| compound | symmetry | case | functional | remark | result | experimental value |
|---|---|---|---|---|---|---|
| SnS (stannous sulfide) | Pnma | -1.2% strain applied along the [001] axis | DFT-r2SCAN | doubtful: it relaxed to a cell whose proportions differ from the given one's by over 8% | calculated direct band gap 1.477 eV | unstrained SnS (Pnma): smallest direct gap = 1.23 eV (20 K, photoreflectance) |
| CaO (burnt lime) | - | -0.8% strain applied along the [110] axis | DFT (LDA) | - | elastic strain energy 0.547 meV/atom; applied uniaxial stress (σ > 0 for tension) -1.682 GPa | - |
| ZnB₂O₄ (zinc metaborate) | C2/c | - | DFT-r2SCAN | - | average electron effective mass 0.54 m_0 | - |
| Mg₂La₂Pd | I4/mmm | (001) biaxial strain, ε = +1.5% | DFT-r2SCAN | - | volume 27.8 Å3/atom | - |